First-principles data

MgZrPtPd intermetallic (F-43m) was studied in r²SCAN, where its unit-cell parameter a equals 6.511 Å, its crystal density equals 10.04 g/cm3, its average nearest-neighbor distance equals 2.819 Å and its shortest interatomic contact equals 2.819 Å. barium sulfide (BaS2) (C2/c) was studied in PBEsol+D3, where its computed largest energy gap near the Fermi level equals 1.557 eV and its computed E_LUMO − E_HOMO equals 1.557 eV. Experiment gives BaS2 (C2/c) a band gap of 2.72 eV (nanostructure, diffuse reflectance). A Te substitutional on Se (TeSe) in titanium selenide (TiSe) (P-6m2) (1/18 substitution) was studied in r²SCAN, where its N(E) within ~0.4 eV of EF equals 0.336 states/eV per atom. A neutral Rh-on-Sc antisite defect (RhSc) (site 1 of 2) in Sc2Rh4ZnGa intermetallic (P4/mmm) (simulation box of 32 atoms) was studied in r2SCAN+SOC, where its N(E) within ~0.4 eV of EF equals 0.385 states/eV per atom.